Computed values

Calculations on the (10-10) surface of HfTi2C3 [P-3m1] (8.2 Å film) with PBE yield a D(E) averaged from about 0.2 eV below to about 0.2 eV above E_F of 0.612 states/eV per atom. Calculations on the S_N defect (next to 6 Zr) in Zr₂NbN₃ [No. 164] (1 in 12) with PET-MAD-S 1.6 (machine-learned potential) yield a substitution energy of 2.1 eV. Calculations on ScIn₃Al₂N₆ [No. 8] with PET-OMat-S (machine-learned potential) yield an E_form of -0.7 eV per atom. Calculations on CoIrNi₂Si₈ [No. 166] with MACE-MPA-0 (machine-learned potential) yield a V/N of 14 Å³ per atom. Calculations on the In_Mo defect (site 1 of 2) in MoTe₂ [No. 11] (12.5% In) with PBE+D3(BJ) yield a D(E) averaged from about 0.4 eV below to about 0.4 eV above E_F of 0.414 states/eV per atom. Calculations on the (001) face of Ti₂NbN₃ [No. 139] (6.4 Å film) with PBEsol yield an average nearest-neighbor distance ⟨d_NN⟩ of 2.076 angstrom, a slab thickness between the outermost nuclei of 4.471 angstrom and a closest atom–atom distance of 2.005 angstrom. Calculations on the (0001) face of alpha-quartz SiO₂ [No. 154] (18.4 Å film) with r2SCAN yield a calculated electronic band gap of 4.2 eV. In the lab, bulk SiO2 (hexagonal, P3121) shows a band gap of 8.9 eV (direct). Calculations on Mg₂Si₂As₃P [No. 5] with PET-OMat-S (machine-learned potential) yield an isotropic aggregate V_S of 3.019 km/s and a θ_D from elastic constants of 351.0 K. Calculations on the (001) face of scheelite-type YAsO₄ (8.4 Å film) with PET-MAD-S 1.6 (machine-learned potential) yield a surface energy γ of 0.9 J m-2. With PBEsol, we obtain for a nanosheet of HfS₃ an IP of 5.9 eV. Calculations on tetragonal WO₃ [No. 130] with r2SCAN+rVV10 yield a calculated electronic band gap of 1.6 eV. Measurements on WO3 (P21/c) find a band gap of 2.8 eV (n-type). With MACE-MPA-0 (machine-learned potential), we obtain for PtSn₄ [No. 68] an E_form of -0.3 eV per atom. With HSE06+D3(BJ), we obtain for a nanosheet of rhombohedral Sb₂Se₃ (1 layer) a calculated electronic band gap of 1.0 eV. As measured, bulk Sb2Se3 (orthorhombic, Pnma) has a band gap of 1.2 eV. With PBEsol, we obtain for the Se_P defect in wurtzite InP [No. 186] (1 in 18) a lattice parameter along the a axis of 4.172 angstrom, a lattice parameter c of 6.828 angstrom, an average bond length at the dopant site (4 nearest neighbors) of 2.715 angstrom and a ΔV/V (per-atom volumes) of 1.369 %. With r2SCAN, we obtain for the B_C defect (site 1 of 6) in GeSi₃C₃Sn [No. 6] (8.33% B) a lattice parameter along the a axis of 5.985 angstrom, a lattice constant b of 3.331 angstrom, a lattice parameter c of 11.33 angstrom, an average bond length at the dopant site (4 nearest neighbors) of 2.005 angstrom and a ΔV/V (per-atom volumes) of 0.710 %. With HSE06@PBE, we obtain for the neutral Nᵢ defect in β-Si₃N₄ [No. 176] (28-atom cell) (remark: doubtful) a calculated width of the largest electronic gap close to E_F of 2.227 eV. When undoped Si3N4 (amorphous) is measured, the band gap is 5.0 eV (298 K). With PBE, we obtain for the Cd_In defect in InGaAlP₃ [No. 156] (1 in 4) (remark: doubtful: the moment doesn't fit the electron count, so bands are partly filled on this k-mesh) a net spin magnetisation per cell of 0.551 μB and a largest on-site spin moment of 0.057 μB. Calculations on a (110) film of TlAs (about 9 Å thick, with P for the outermost As) with r2SCAN+D3(BJ) yield an IP of 5.1 eV. With PBEsol, we obtain for a neutral Ti vacancy in ZrTiO4 [P2/c] (36-atom cell, from the pure elements) a formation enthalpy of 16.2 eV. Calculations on In substituting for Sn in α-SnO [P4/nmm] (1 in 16) with LDA (remark: doubtful: it includes the strain energy of another functional's geometry) yield a substitution energy of 0.4 eV. Calculations on a neutral La vacancy in Ca3La3Pb2 [R-3m] (32-atom cell) with r2SCAN yield an average displacement of first-nearest-neighbor atoms away from the defect site of -0.166 angstrom and a greatest distance moved by any host atom of 0.391 angstrom. With r2SCAN, we obtain for the Te_As defect in CuPt-ordered Ga₂PAs (14.3% Te) a calculated width of the largest electronic gap close to E_F of 1.015 eV and a calculated E_gap (HOMO-LUMO) of 0.000 eV. Measurements on undoped Ga2PAs (alloy, F-43m) find a band gap of 2.0 eV (300 K). Calculations on a neutral Co-on-Ce antisite in CeCo2Si2 [I4/mmm] (25-atom cell, from the pure elements) with MACE-MPA-0 (machine-learned potential) yield a formation enthalpy of 3.8 eV. With RPBE, we obtain for the (112̄0) face of MoSiC₂ [No. 160] (9.3 Å film) (remark: doubtful: it includes the strain energy of another functional's geometry) a surface energy γ of 1.6 J m-2.